Calculated properties

Fe4CoNi3 in P4/mmm, no. 123 by HSE06 -> volume 11.7 Å³/atom
AuCu3 in Pmm2, no. 25 by PET-OMat-S (machine-learned potential) -> energy of formation 0.00 eV/atom; vs experiment: AuCu3 (Pm-3m): formation enthalpy = -29 kJ/mol (320 K)
GdMnSi in P4/nmm, no. 129, biaxially strained by +1% in the (100) plane, cell otherwise fixed by PBEsol -> mean distance to the nearest neighbour 2.577 Å, shortest distance from Si to its first shell of neighbours 2.399 Å, longest distance from Si to its first shell of neighbours 2.406 Å
KZn2F5 in Immm, no. 71 by HSE06 -> calculated band gap 6.44 eV
Zr4SnC2Se in P-6m2, no. 187 by mBEEF (remark: doubtful: it includes the strain energy of another functional's geometry) -> energy of formation -1.09 eV/atom
TiMnFePt in Pmmm, no. 47 by MACE-MPA-0 (machine-learned potential) (remark: doubtful: it relaxed to a cell whose proportions differ from the given one's by over 8%; without LO-TO splitting) -> top optical phonon 263 cm-1
ordered MoReS3.5Se0.5 in P3m1, no. 156 by optB88-vdW -> calculated band gap 0.00 eV
SbGa3Se4Te2 in Cm, -0.8% uniaxial strain along [100] by evGW0@r2SCAN -> calculated band gap 1.47 eV
TiAl3 in Fm-3m, no. 225 by r2SCAN -> volume 15.9 Å³/atom
CrFePt6 in P4/mmm, no. 123, (110) biaxial strain, ε = -1.6% by v2-sregTM -> net moment 0.94 μB/atom
ZrIrNiSn in R3m, no. 160, uniaxial [11-20] strain of +2.4% by r2SCAN -> volume 16.7 Å³/atom
K2TiN2 in P-3m1, no. 164, (0001) biaxial strain, ε = -2.4% by HSE06 -> calculated band gap 0.00 eV